YCoGa₅ (space group P4/mmm) / hybrid DFT (HSE06) / formation energy: -0.4 eV/atom
Mo₃Rh₄Ir (space group Cmm2) / r2SCAN+rVV10 / formation energy: -0.1 eV/atom
Cd₃Hg₄STe₆ (space group R3m) / PET-OMAD-S (machine-learned potential) / formation energy: -0.2 eV/atom
Pd₇In (space group I4/mmm) / MACE-MPA-0 (machine-learned potential) / formation energy: -0.2 eV/atom
TaS₂ (space group P6̄m2) / MACE-MPA-0 (machine-learned potential) (remark: doubtful: it includes the strain energy of another functional's geometry) / formation energy: -1.1 eV/atom [experimental value: TaS2 (P63/mmc): formation enthalpy -354 kJ/mol (powder, Kubaschewski's thermochemical tables)]
CaPS₃ (space group R3̄) / r2SCAN+D3(BJ) / formation energy: -1.3 eV/atom
NbTi₂O₆ (space group P312) / DFT (PBEsol) / formation energy: -2.9 eV/atom
Li₂Se₂SbPS₂ (space group Pm) / hybrid DFT (HSE06) (remark: doubtful: it includes the strain energy of another functional's geometry) / formation energy: -0.6 eV/atom
CsTlHg₂Sb₂ (space group P3̄m1) / vdW-DF2 / formation energy: -0.1 eV/atom
CuIn₂AsSe₂ (space group I4̄m2) / DFT-LDA / formation energy: -0.3 eV/atom
Ce2Pt4ZnPb3 (space group P-4m2) / DFT (r2SCAN) (remark: doubtful: it includes the strain energy of another functional's geometry) / formation energy: -0.5 eV/atom
ordered Ga₀.₅Al₂.₅BN₄ (space group P3m1) / DFT-LDA (remark: doubtful: it includes the strain energy of another functional's geometry) / formation energy: -1.3 eV/atom
Lu3HfN4 (space group Cmmm) / hybrid DFT (HSE06) (remark: doubtful: it includes the strain energy of another functional's geometry) / formation energy: -1.9 eV/atom
ordered Hf₀.₅Zr₀.₅Mg₂ (space group Immm) / DFT (PBEsol) / formation energy: 0.1 eV/atom
ordered Zr₀.₅Hf₀.₅S₁.₇₅Se₀.₂₅ (space group Cm) / AM05 (remark: doubtful: it includes the strain energy of another functional's geometry) / formation energy: -1.6 eV/atom
ZnInPS (space group R3m) / N12 / formation energy: -0.4 eV/atom
MgPb₃Se₂Te₂ (space group Cmmm) / BEEF-vdW / formation energy: -0.6 eV/atom
Cu2ZnGaTe4 (space group I-4) / hybrid DFT (HSE06) / formation energy: -0.4 eV/atom
Au5AgSb (space group P4/mmm) / DFT (r2SCAN) / formation energy: 0.0 eV/atom
Ta₄Mo₂C₃ (space group P3m1) / DFT (PBEsol) / formation energy: -0.5 eV/atom
ordered Cs₀.₅Na₂.₅As (space group Immm) / hybrid DFT (HSE06) / formation energy: -0.4 eV/atom
IrCu₆ (space group C2/m) / vdW-DF (remark: doubtful: it includes the strain energy of another functional's geometry) / formation energy: 0.1 eV/atom
MnPd₂Al₄ (space group R3̄m), spins ferromagnetic / hybrid DFT (HSE06) (remark: doubtful: it includes the strain energy of another functional's geometry) / formation energy: -0.7 eV/atom
ordered Mg₀.₂₅Zn₀.₇₅S (space group P4̄3m) / hybrid DFT (HSE06) / formation energy: -1.1 eV/atom
MgSn₂P₂ (space group R3̄m) / r2SCAN+D3(BJ) (remark: doubtful: it includes the strain energy of another functional's geometry) / formation energy: -0.3 eV/atom
Co2Ag2Cu3 (space group I4mm) / r2SCAN+rVV10 (remark: doubtful: it includes the strain energy of another functional's geometry) / formation energy: 0.2 eV/atom
Mn₂Fe₂PtNi₃ (space group C2/m) / hybrid DFT (HSE06) (remark: doubtful: it includes the strain energy of another functional's geometry) / formation energy: -0.1 eV/atom
C₄H₆O₂S₂ (space group P1̄) / rVV10 / formation energy: -0.4 eV/atom
Sc₄RhCu₃ (space group P4/mmm) / hybrid DFT (HSE06) / formation energy: -0.5 eV/atom
ordered CaAl₁.₅Ga₀.₅Te₄ (space group C2) / LAK (remark: doubtful: it includes the strain energy of another functional's geometry) / formation energy: -0.8 eV/atom
HfNb₆C₂N₅ (space group Imm2) / hybrid DFT (HSE06) / formation energy: -1.0 eV/atom
ordered Cd₀.₂₅Zn₀.₇₅S₀.₇₅Se₀.₂₅ (space group P3m1) / PET-OMAD-S (machine-learned potential) / formation energy: -0.7 eV/atom